Computed values

We ran DFT (r2SCAN) on orthorhombic chromium iron hydride (CrFeH) (Pmma) (-0.75% biaxial strain in the (100) plane) and found that its cell volume per atom is 7.6 A^3/atom.
When Hf2Mn2Zn (Immm) is calculated with DFT (PBEsol), the cell volume per atom is 15.6 A^3/atom.
We ran MACE-MPA-0 (machine-learned potential) on trigonal hafnium tantalum chromium nitride (Hf3Ta2CrN6) (P3m1) and found that its cell volume per atom is 10.7 A^3/atom.
When Ca2N2S (C2/c) (at 2 GPa) is calculated with SevenNet-0 (machine-learned potential) (remark: doubtful), the cell volume per atom is 17.1 A^3/atom.
When tetragonal MoPd4 intermetallic (I4/m) (+1% biaxial strain in the (001) plane) is calculated with DFT (PBEsol), the cell volume per atom is 14.6 A^3/atom.
When C6H12N2O8 (P-1) at ambient pressure is measured, the volume is 8.99 Å³/atom (120 K, diffraction). We ran r2SCAN+D3(BJ) on triclinic C6H12N2O8 (P-1) (at 4 GPa) and found that its cell volume per atom is 7.4 A^3/atom.
When cubic YMg2La intermetallic (Fm-3m) is calculated with SOGGA, the cell volume per atom is 28.1 A^3/atom.
We ran DFT (PBEsol) on monoclinic strontium zirconium oxide (Sr2Zr3O8) (C2/m) (at 12 GPa) and found that its cell volume per atom is 13.8 A^3/atom.
As measured, Ir3Ti (Pm-3m) at ambient pressure has a volume of 14.21 Å³/atom (diffraction). When L12 Ir3Ti (Pm-3m) (at 6 GPa) is calculated with DFT (r2SCAN), the cell volume per atom is 14.0 A^3/atom.
Measurements on unstrained SnHgAg2Se4 (Pmn21) find a volume of 27.13 Å³/atom (diffraction). When wurtzite-stannite SnHgAg2Se4 (-2% uniaxial strain along [001]) is calculated with DFT (r2SCAN), the cell volume per atom is 28.0 A^3/atom.
When monoclinic magnesium gadolinium iron oxide (MgGd2FeO6) (C2/m) (at 6 GPa) is calculated with DFT (PBEsol), the cell volume per atom is 10.4 A^3/atom.
When Cu3AgSn5 (I-4m2) is calculated with DFT (PBEsol), the cell volume per atom is 20.6 A^3/atom.
When rhombohedral magnesium lanthanum molybdenum oxide (MgLa2MoO6) (R-3) is calculated with DFT (r2SCAN), the cell volume per atom is 12.5 A^3/atom.
We ran PET-OMat-S (machine-learned potential) on monoclinic yttrium scandium antimonide (Y5ScSb6) (C2/m) (+1.5% biaxial strain in the (001) plane) and found that its cell volume per atom is 29.6 A^3/atom.
We ran DFT (PBEsol) on Ga2SeS (P2/m) and found that its cell volume per atom is 21.1 A^3/atom.
We ran OFR2 on tetragonal Hf3Mn2Ag intermetallic (P4/mmm) (at 15 GPa) and found that its cell volume per atom is 15.3 A^3/atom.